PBEsol+D3 gives Zn₂Hg₄TeSSe₄ (space group Cm) (superlattice period 2 + 2) a computed band gap of 0.00 eV.
DFT (PBEsol) predicts that NiZn₃ (space group I4/mmm) has a computed band gap of 0.00 eV.
DFT (PBEsol) gives Cs₂LuScTe₄ (space group R3̄m) (superlattice period 2 + 2) a mean electron effective mass of 0.64 m_e.
DFT (PBEsol) predicts that tin tungstate (space group I4₁md) has a density of states within about 0.4 eV of the Fermi level of 0.432 states/eV per atom.
DFT (PBEsol) predicts that YPtGe2 (space group Cmcm) has a volume of 19.2 Å³/atom.
r2SCAN meta-GGA predicts that Cr₂Co (space group Fd3̄m) has a density of 8.043 g/cm³, a mean distance to the nearest neighbour of 2.414 Å, a lattice constant a of 6.456 Å and a mean distance from Co to its 16 nearest neighbours of 2.706 Å.
r2SCAN meta-GGA predicts that Co₂NiPtCu₆ (space group Pm) (remark: doubtful: it includes the strain energy of another functional's geometry) has a formation energy of 0.02 eV/atom.
HSE06 hybrid DFT gives K₂Na₂PoTe (space group P4/nmm) (superlattice period 2 + 2) a volume of 36.4 Å³/atom.
r2SCAN meta-GGA predicts that YbPd2Pt (space group P4/mmm) (remark: doubtful: two programs disagree under PBEsol) has a density of states within about 0.4 eV of the Fermi level of 0.749 states/eV per atom.
PET-OMat-S (machine-learned potential) predicts that ordered Cd₀.₅Hg₀.₅Ru₂P (space group C2/m) (superlattice period 2 + 2) has a formation energy of -0.20 eV/atom.
HSE06 hybrid DFT predicts that RbGaS₂ (space group Ama2) has a volume of 33.0 Å³/atom. Experimentally, RbGaS2 (C2/c) has a volume of 26.01 Å³/atom (293 K, diffraction).
DFT (PBEsol) gives ordered BaAg₂ZnSi₀.₅Ge₀.₅ (space group Pmn2₁) (superlattice period 2 + 2) a formation energy of -0.21 eV/atom.
TPSS gives SrCuAlN (space group P4/nmm) (remark: doubtful) a density of states within about 0.4 eV of the Fermi level of 0.295 states/eV per atom.
PET-OMat-S (machine-learned potential) gives Hf3Ti3Au2 (space group Pmma) (2 + 2 superlattice) a bulk modulus of 117 GPa.
DFT (PBEsol) predicts that sodium iron trifluoride (space group Cmcm) has a formation energy of -2.18 eV/atom.
HSE06 hybrid DFT gives Mg₅Y (space group Cmmm) (remark: doubtful: it includes the strain energy of another functional's geometry) a formation energy of -0.06 eV/atom.